Q: What does PBEsol give for Cl3 I1 Mg1 Rb2 (Immm)?
A: The formation energy is -1.81 eV per atom.

Q: What does r²SCAN+rVV10 give for Cu2ZnSnSe4 (I-42m) (remark: doubtful: it includes the strain energy of another functional's geometry)?
A: The formation energy is -0.46 eV per atom.
Experiment gives Cu2ZnSnSe4 (I-4) a formation enthalpy of -392 kJ/mol (calorimetry of direct synthesis from the elements).

Task: estimate the MS0 result for La4ZnIn (P4/mmm) (remark: doubtful: it includes the strain energy of another functional's geometry).
Answer: formation energy -0.28 eV per atom

Task: estimate the HSE06 result for As3 Ga1 In3 Sb1 (P3m1).
Answer: formation energy -0.29 eV per atom

Task: estimate the HSE06 result for C3 Nb1 Ti1 W1 (P3m1).
Answer: formation energy 0.03 eV per atom

Q: What does MS1 give for AsNO (P32)?
A: The formation energy is -0.14 eV per atom.

Task: estimate the r²SCAN+D3(BJ) result for Se4 Sn2 Te2 Ti1 (C2/m).
Answer: formation energy -0.57 eV per atom

Q: What does LDA give for As1 B1 Nb2 (P63/mmc)?
A: The formation energy is -0.75 eV per atom.

Task: estimate the HSE06 result for As4 Ge2 Mg1 Zn1 (I-4).
Answer: formation energy -0.29 eV per atom

Q: What does PBEsol give for H6 Li2 O6 Pt1 (P-3) (remark: doubtful: it includes the strain energy of another functional's geometry)?
A: The formation energy is -1.21 eV per atom.

Task: estimate the LAK result for C3 Ge1 Si1 Sn5 (Cm) (remark: doubtful: it includes the strain energy of another functional's geometry).
Answer: formation energy 0.75 eV per atom

Task: estimate the HSE06 result for Al1 Ga3 N2 P2 (Cm).
Answer: formation energy -0.43 eV per atom

Q: What does r²SCAN+D3(BJ) give for HfTiZr2S2Se6 (P1)?
A: The formation energy is -1.57 eV per atom.

Q: What does r²SCAN+SOC give for Al1 B2 In1 P2 Sb2 (Pmm2)?
A: The formation energy is 0.11 eV per atom.

Task: estimate the r2SCAN result for C2 Ta1 W2 (Immm).
Answer: formation energy -0.22 eV per atom

Q: What does r2SCAN give for Al1 Cu2 Ga1 S4 (I-42m)?
A: The formation energy is -0.85 eV per atom.

Task: estimate the HSE06 result for Ag4 Mg1 Ti1 (Cmmm).
Answer: formation energy -0.03 eV per atom

Task: estimate the HSE06 result for tantalum hemicarbide (P-31m).
Answer: formation energy -0.72 eV per atom
As measured, Ta2C (P-3m1) has a formation enthalpy of -210 kJ/mol, or -0.72 eV/atom (298.15 K).

Task: estimate the PET-MAD-S 1.6+D3(BJ) (machine-learned potential) result for ReO3-type CaHfF6.
Answer: formation energy -4.15 eV per atom

Q: What does r²SCAN+D3(BJ)-ATM give for MgAl2Se4 (I-42m)?
A: The formation energy is -1.14 eV per atom.

Q: What does r2SCAN give for Ge2 Mo3 Zr1 (I4mm)?
A: The formation energy is -0.23 eV per atom.

Task: estimate the PBEsol result for Pd2GeSi (P4mm).
Answer: formation energy -0.50 eV per atom

Q: What does HSE06 give for CsSrSb (P4/nmm)?
A: The formation energy is -0.91 eV per atom.

Task: estimate the PBEsol result for ZrTi3Zn2N2 (Pm).
Answer: formation energy -1.10 eV per atom